With DFT-r2SCAN, we obtain for GaPt6Ta (P4/mmm, no. 123) an a-axis length of 3.950 Å and a lattice parameter c of 7.858 Å. With DFT-PBEsol, we obtain for a neutral vanadium-on-Fe antisite in FeVSb (P6_3/mmc, no. 194) (periodic cell with 36 atoms) (remark: doubtful) a DOS within ~0.4 eV of E_F of 1.317 states/eV per atom, a spin polarisation of the electronic states near the Fermi level of 2.37 %, a total spin magnetic moment of the cell of 3.789 Bohr magnetons and a maximum local spin moment of 0.766 Bohr magnetons. Calculations on RbICl6 (R-3m, no. 166) with DD-RSH-CAM yield an optical absorption threshold at 10 per micron of 4.106 eV, an optical reflectivity at a wavelength of 589 nm of 13.00 %, a real refractive index (589 nm) of 2.128, an absorption index k at 589 nm of 0.000, a real refractive index (193 nm) of 1.634 and an absorption index k at 193 nm of 1.808. Calculations on Sr2Zn4AlGe3 (P-4m2) with DFT-HSE06 yield a DOS within ~0.4 eV of E_F of 0.190 states/eV per atom. Calculations on the (10-10) surface of Ni2Cu7 (P-31m) (7.5 Å film) with DFT-r2SCAN yield a surface energy per unit area of 2.13 J/m2. Calculations on CrLaS3(001) surface (Pnma, no. 62) (6.5 Å slab) with r2SCAN+rVV10 yield an IP of 4.96 eV. Calculations on WSSe (Pnma, no. 62) with rev-vdW-DF2 yield a calculated E_g of 0.98 eV. As measured, WSSe (P3m1) has an optical gap of 1.9 eV (film, 1 layer, 0 K, photoluminescence). With optB88-vdW, we obtain for Pt2Ag (P3) a DOS within ~0.4 eV of E_F of 0.845 states/eV per atom.